Simulation summary

[MACE-MPA-0 (machine-learned potential)] Cd2MnS3 (P63mc, no. 186) (remark: not the ground state): lowest optical phonon at the zone centre (negative if imaginary) = 23.91 cm⁻¹
[B1WC] ScNaTe2 (P-3m1, no. 164): calculated band gap = 1.54 eV [experiment: ScNaTe2 (R-3m): band gap = 1.2 eV (powder, optical absorption)]